{"compound": "orthorhombic NaBiO3", "space_group": "Pnma, orthorhombic", "method": "r2SCAN+rVV10", "V/N [Å³/atom]": 12.8, "measured": "NaBiO3 (R-3): volume = 14.31 Å³/atom (diffraction)"}
{"compound": "triclinic NbSe4", "space_group": "P-1, triclinic", "method": "r2SCAN+rVV10", "mean free path above which phonons carry half of the heat at 300 K (Boltzmann transport, r²SCAN) [nm]": 47.8, "four-phonon contribution to the total scattering rate of heat-carrying phonons at 300 K (BTE, r2SCAN) [%]": 9.2}
{"compound": "trigonal Ta4MoC4", "space_group": "P3m1, trigonal", "method": "r2SCAN", "shear modulus of elasticity [GPa]": 169.7, "elastic modulus [GPa]": 430}
{"compound": "orthorhombic Mn3V2O8", "method": "r2SCAN+U", "remark": "the magnetic order is undecided", "largest site-resolved magnetic moment [μ_B]": 4.16, "saturation magnetization [T]": 0.38, "energy by which FM order is favored over the best competing order [meV per magnetic atom]": -18, "measured": "ordered moment = 4 μB (for Mn, 3.04 K, neutron powder diffraction)"}
{"compound": "tetragonal ordered Ti2Ga2.5Al0.5", "space_group": "P4/m, tetragonal", "method": "r2SCAN", "rms electron velocity at the Fermi level [10⁵ m/s]": 3.78, "ω_p,a [eV]": 3.78, "ħω_p,b [eV]": 3.78, "plasma frequency along the c axis [eV]": 2.85}
{"compound": "trigonal Tb2CI2", "space_group": "P-3m1, trigonal", "method": "optB86b-vdW", "ΔE_f [eV/atom]": -1.04}
{"compound": "corundum-type In2O3", "system": "(11-20) face", "method": "r2SCAN", "surface formation energy [J/m²]": 1.52}
{"compound": "monoclinic NdScCl3", "space_group": "C2/m, monoclinic", "method": "r2SCAN+rVV10", "bulk modulus B [GPa]": 26}
{"compound": "monoclinic LuTiTaO6", "space_group": "P2_1/c, monoclinic", "system": "(001) face", "method": "r2SCAN", "surface formation energy [J/m²]": 1.24}
{"compound": "monoclinic Na3Mn2SbO6", "space_group": "C2/m, monoclinic", "method": "Boltzmann equation in r2SCAN+U", "remark": "without scattering by spins", "κ_lat anisotropy ratio (max/min) at 300 K from BTE calculations using r2SCAN with a Hubbard U correction": 1.41, "lattice thermal conductivity along the least conductive direction at 300 K (BTE, r2SCAN+U) [W/mK]": 4.52, "directionally averaged κ_L at 300 K (BTE, r2SCAN+U) [W/mK]": 5.64, "average lattice thermal conductivity at 300 K for a grain size of 50 nm (r2SCAN+U) [W/mK]": 3.4}
{"compound": "tetragonal ZnMnSnO4", "space_group": "P4_122, tetragonal", "method": "r2SCAN", "ΔE_f [eV/atom]": -1.81}
{"compound": "Cu2S", "space_group": "P43212", "system": "temperature: 600, bands: hse06, carriers: electrons, doping: 19", "method": "phonons at Γ and the response to a field (r2SCAN)", "AMSET input static dielectric constant ε_0": 14.3, "effective polar optical phonon energy [meV]": 26}